- LaLu0.25Rh0.75O3 (Pnma), random alloy: r2SCAN ΔH_f -2.73 eV/atom
- ordered BeGeAs0.5P1.5 (C2, monoclinic): r2SCAN ΔH_f -0.31 eV/atom
- Ti5Si2.25Ga0.75 (P6_3/mcm, hexagonal), random mixed crystal: r2SCAN ΔH_f -0.72 eV/atom
- Cu2MgSiSe0.417S3.583 (Pmn2_1, orthorhombic), random mixed crystal: r2SCAN ΔH_f -0.82 eV/atom
- GdTixCr1−xO3 (x = 0.75) (Pnma, orthorhombic), random mixed crystal: r2SCAN+U ΔH_f -3.45 eV/atom
- Li3NbO4 (I-43m): r2SCAN ΔH_f -2.63 eV/atom
- CdSe1−xSx (x = 0.371) (F-43m, cubic), random mixed crystal: r2SCAN+rVV10 ΔH_f -0.74 eV/atom
- rock-salt GaTe (Fm-3m): r2SCAN ΔH_f -0.22 eV/atom [measured: GaTe (C2/m): formation enthalpy = -78 kJ/mol (298 K, calorimetry)]
- GdxCa1−xTiO3 (x = 0.875) (Pnma, orthorhombic), random mixed crystal: r2SCAN+U ΔH_f -3.54 eV/atom
- V8GaC4 (C2/m, monoclinic): r2SCAN ΔH_f -0.54 eV/atom
- NiAs-type manganese monoarsenide: r2SCAN ΔH_f -0.45 eV/atom [measured: formation enthalpy = -56.9 kJ/mol]
- Ca2.5Sr2.5Si3 (I4/mcm, tetragonal), random mixed crystal: r2SCAN ΔH_f -0.51 eV/atom
- MgxCa1−xCN2 (x = 0.733) (R-3m, rhombohedral), random mixed crystal: r2SCAN ΔH_f -0.81 eV/atom
- Hg3Bi4Sb2 (P-1, triclinic): r2SCAN+rVV10 ΔH_f 0.05 eV/atom
- MnRuO4 (I4_1md, tetragonal): r2SCAN ΔH_f -1.60 eV/atom
- thortveitite-type indium pyrosilicate: r2SCAN ΔH_f -2.51 eV/atom
- Tl2MnBr2Cl2 (C2/m, monoclinic): r2SCAN+U+rVV10 ΔH_f -1.21 eV/atom
- ordered In0.875Al0.125P (F-43m, cubic): r2SCAN+rVV10 ΔH_f -0.39 eV/atom
- CuAl(Te1−xSex)2 (x = 0.375) (I-42d, tetragonal), random mixed crystal: r2SCAN+rVV10 ΔH_f -0.51 eV/atom
- Ga0.938V0.062N (P63mc), random alloy: r2SCAN ΔH_f -0.65 eV/atom
- stannite-type copper cobalt germanium sulfide: r2SCAN ΔH_f -0.46 eV/atom
- (TaxTi1−x)2GaC (x = 0.25) (P6_3/mmc, hexagonal), random mixed crystal: r2SCAN ΔH_f -0.81 eV/atom
- TixMg1−xB2 (x = 0.5) (P6/mmm, hexagonal), random mixed crystal: r2SCAN ΔH_f -0.59 eV/atom
- (SbxIn1−x)2S3 (x = 0.9375) (Pnma, orthorhombic), random mixed crystal: r2SCAN+rVV10 ΔH_f -0.33 eV/atom